Benchmark for K2NiF4-type K2CoF4 (I4/mmm)

### Density
| source | value | notes |
|---|---|---|
| measured | 3.22 g/cm³ | - |
| r²SCAN+rVV10 | 3.36 g/cm³ | calculated |
| DFT (r2SCAN) | 3.3 g/cm³ | calculated |
| DFT (PBEsol) | 3.348 g/cm³ | calculated |
| hybrid DFT (HSE06) | 3.22 g/cm³ | calculated |
| r²SCAN+U | 3.29 g/cm³ | calculated |

### Lattice constant a
| source | value | notes |
|---|---|---|
| measured | 4.074 Å | tetragonal |
| measured | 4.073 Å | K2NiF4 type |
| DFT (r2SCAN) | 4.049 Å | calculated |
| DFT (PBEsol) | 4.019 Å | calculated |

### Néel temperature
| source | value | notes |
|---|---|---|
| measured | 107.8 K | K2NiF4 type |
| measured | 107 K | by magnetic measurements |
| r²SCAN+U fit to orders, Monte Carlo | 56 K | calculated |